Within DFT (r2SCAN), trigonal CdHg5S6 in P31m is found to have a volume of 26 Å³ per atom. Within PBE+D3(BJ), orthorhombic In4Se3S in Pmn21 is found to have a volume of 29 Å³ per atom. Within Stillinger-Weber (force field), trigonal HgZnS2 in P3m1 is found to have a volume of 22 Å³ per atom. rhombohedral CdHgSTe in R3m was studied in DFT (PBEsol), where its volume equals 30 Å³ per atom. monoclinic Tl4Ga4Se2TeS5 in Pm was studied in DFT (PBEsol), where its volume equals 24 Å³ per atom. Within DFT (r2SCAN), diamond-cubic germanium is found to have a volume of 23 Å³ per atom. When Ge (Fd-3m) is measured, the volume is 22.64 Å³/atom (298 K, diffraction). Within DFT (LDA), Au2CoSn in P4mm is found to have a volume of 16 Å³ per atom. Cd3Te2Se in Cm was studied in Stillinger-Weber (force field), where its volume equals 32 Å³ per atom. Within SevenNet-0 (machine-learned potential), Bi3GaO6 in R3 is found to have a volume of 15 Å³ per atom. Within DFT (LDA), orthorhombic SnSi2Ge3 in Imm2 is found to have a volume of 23 Å³ per atom. Within CHGNet 0.3.0 (machine-learned potential), rhombohedral LaYCo2O6 in R32 is found to have a volume of 11 Å³ per atom. CsCl-type thallium(I) iodide was studied in PET-MAD-S 1.6 (machine-learned potential), where its volume equals 39 Å³ per atom. When it is measured, the volume is 36.99 Å³/atom (diffraction).